Calculated properties

Calculations on Na2InSbIBr5 (P1) with LDA yield a mean atomic volume of 32 Å³/atom.

Calculations on Mg$_2$HgZn$_2$O$_5$ (R3m) with HSE06 yield a mean atomic volume of 13 Å³/atom.

Calculations on InLa$_2$ (I4/mmm) with PBEsol yield a mean atomic volume of 29 Å³/atom.

With PBEsol, we obtain for YRhNi2 (C2/m) a mean atomic volume of 14 Å³/atom.

With B3PW91, we obtain for cubic HgTe (F$\bar{4}$3m) (-1% strain applied along the [110] axis) a mean atomic volume of 36 Å³/atom. As measured, unstrained HgTe (F-43m) has a volume of 33.70 Å³/atom (diffraction).

With LAK, we obtain for MnSe (I$\bar{4}$m2) a mean atomic volume of 26 Å³/atom. In experiments on MnSe (P63mc), the volume is 24.70 Å³/atom (diffraction).

With GAM, we obtain for antifluorite Sr$_2$Si ((001)-plane biaxial strain: +0.8%) a mean atomic volume of 37 Å³/atom. Experimentally, unstrained Sr2Si (Pnma) has a volume of 33.35 Å³/atom (diffraction).

Calculations on AlBN$_2$ (Pm) with rev-vdW-DF2 yield a mean atomic volume of 10 Å³/atom.

Calculations on LiAgPbSnS$_2$Se$_2$ (P1) with PBEsol yield a mean atomic volume of 24 Å³/atom.

Calculations on Ba$_2$CaNbO$_6$ (C2/m) (-1.5% strain applied along the [100] axis) with PBEsol yield a mean atomic volume of 15 Å³/atom.

Calculations on TaVWRu (P4mm) with r²SCAN+D3(BJ) yield a mean atomic volume of 15 Å³/atom.

Calculations on SnIn$_2$GeN$_4$ (I$\bar{4}$2m) with r2SCAN yield a mean atomic volume of 15 Å³/atom.

With r²SCAN+rVV10, we obtain for CdHg3STe3 (R3m) a mean atomic volume of 32 Å³/atom.

With HSE06, we obtain for Sc$_3$Pd$_2$Ni (P4/mmm) (-3% strain applied along the [110] axis) a mean atomic volume of 17 Å³/atom.

With HSE06, we obtain for VNb$_3$ (P4/mmm) a mean atomic volume of 17 Å³/atom.

Calculations on rock salt CaTe with PBEsol yield a mean atomic volume of 31 Å³/atom. In the lab, CaTe (Fm-3m) shows a volume of 31.93 Å³/atom (diffraction).

Calculations on BaCaPCl (R3m) with AM05 yield a mean atomic volume of 30 Å³/atom.

Calculations on CdInPS (R3m) with r2SCAN yield a mean atomic volume of 26 Å³/atom.

Calculations on Ga$_4$PAs$_2$Sb (I$\bar{4}$) (-3% strain applied along the [110] axis) with r2SCAN yield a mean atomic volume of 23 Å³/atom.

With HSE06, we obtain for CaMgPd2O6 (Amm2) a mean atomic volume of 10 Å³/atom.

With mBEEF, we obtain for Mg$_2$GeSe$_4$ (Fd$\bar{3}$m) (P = 1.5 GPa) a mean atomic volume of 23 Å³/atom.

Calculations on Hf$_3$V$_3$C$_5$N (P4/mmm) with MACE-MPA-0 (machine-learned potential) yield a mean atomic volume of 11 Å³/atom.

With HSE06, we obtain for CaNiCu$_2$ (R3m) a mean atomic volume of 18 Å³/atom.

With PET-OMat-S+D3(BJ) (machine-learned potential), we obtain for BiTeI (P3m1) a mean atomic volume of 37 Å³/atom.